Calculated properties

Rh3In2S2 (R-3m, no. 166)
functional: r2SCAN
theoretical band gap: 0.00 eV

Zr2Sn(101) surface (I4/mcm, no. 140), 6.6 Å film
functional: HISS
theoretical band gap: 0.00 eV

ZrSnSe4 (P2_1/m, no. 11), sheet, 1 layer
functional: optB86b-vdW
theoretical band gap: 0.66 eV

HfNbAg(100) surface (P4/nmm, no. 129), 8.5 Å film
functional: r2SCAN+SOC
theoretical band gap: 0.00 eV

Y3CuGa2Al3(10-10) surface (P-62m, no. 189), 6.0 Å film
functional: r2SCAN
theoretical band gap: 0.00 eV

Pt2B(10-11) surface (P6_3/mmc, no. 194), 7.3 Å film
functional: HSE06
theoretical band gap: 0.00 eV

LaAgCuGe2(100) surface (I-4m2, no. 119), 6.4 Å film
functional: HSE06
theoretical band gap: 0.00 eV

MgSc3Ru2 (P4/mmm, no. 123)
functional: HSE06
theoretical band gap: 0.00 eV

MgTaN2 (I4_1/amd, no. 141)
functional: HSE06
theoretical band gap: 0.00 eV

Zr4AlAs(101) surface (P4/mcc, no. 124), 4.2 Å film
functional: r2SCAN
theoretical band gap: 0.00 eV

Ga6Te5Se (Cm, no. 8), sheet, 1 layer
functional: HSEsol
theoretical band gap: 2.10 eV

RbScTe2 (P63/mmc), (11-20) surface, 8.5 Å film
functional: r2SCAN
theoretical band gap: 1.63 eV

ScZr2Fe, (001) film, about 8 Å thick (on the ordered crystal's own axes), with Ru for the outermost Fe
functional: r2SCAN
theoretical band gap: 0.00 eV

LuCuAs2(100) surface (P4/nmm, no. 129), 9.5 Å film
functional: r2SCAN+SOC
theoretical band gap: 0.00 eV

Ba2Sr7, (10-11) film, about 10 Å thick ({811} on the underlying cubic axes)
functional: PBEsol
theoretical band gap: 0.00 eV

Pt3Ni2Al(010) surface (Cmmm, no. 65), 11.6 Å film
functional: r2SCAN
theoretical band gap: 0.00 eV

CeNiAlSi3 (Cmcm, no. 63)
functional: HSE06
theoretical band gap: 0.00 eV

Tl2TaSBr5 (I4mm, no. 107)
functional: DD-r2SCANH
theoretical band gap: 3.15 eV

YPdGe2(110) surface (P2_1/m, no. 11), 8.6 Å film
functional: r2SCAN+D3(BJ)-ATM
theoretical band gap: 0.00 eV

arsenic (P-3m1, no. 164), sheet, 1 layer
functional: HSE06+D3(BJ)
theoretical band gap: 2.32 eV
measured: bulk As (grey amorphous): band gap 1.2 eV (300 K)

Mg4IrCu2, (0001) film, about 14 Å thick (on the ordered crystal's own axes), with Cd for the outermost Mg
functional: WC
theoretical band gap: 0.00 eV

Au3In, (001) film, about 10 Å thick, with Sn for the outermost In
functional: LDA+SOC
theoretical band gap: 0.00 eV

Zn2OSe (I-42d, no. 122)
functional: SG4
theoretical band gap: 0.53 eV

O3-sodium titanium disulfide(11-20) surface, 6.9 Å film
functional: HISS
remark: doubtful
theoretical band gap: 0.78 eV

LuAg4(110) surface (I4/m, no. 87), 9.4 Å film
functional: BEEF-vdW
theoretical band gap: 0.00 eV

Ca2Bi2O4IBr (Pm, no. 6)
functional: PBEsol
theoretical band gap: 2.97 eV

Zr2Co2Sn, (100) film, about 11 Å thick (on the ordered crystal's own axes), with Ir for the outermost Co
functional: r2SCAN
theoretical band gap: 0.00 eV

CdZn3S2Se2 (Cm), (010) surface, 5.9 Å film
functional: HSE06
theoretical band gap: 2.96 eV

HfTiS4 (P-1, no. 2)
functional: HSE06+D3
theoretical band gap: 1.12 eV

Au3Sb2(11-20) surface (P-3m1, no. 164), 9.9 Å film
functional: HSE06
theoretical band gap: 0.00 eV

tantalum(IV) oxide(110) surface (I4_1/a, no. 88), 3.4 Å film
functional: HSE06
theoretical band gap: 0.00 eV
measured: TaO2 (P42/mnm): band gap 0.3 eV (film, spectroscopic ellipsometry)

Rh5In6 (Immm), (001) surface, 6.8 Å film
functional: HSE06
theoretical band gap: 0.00 eV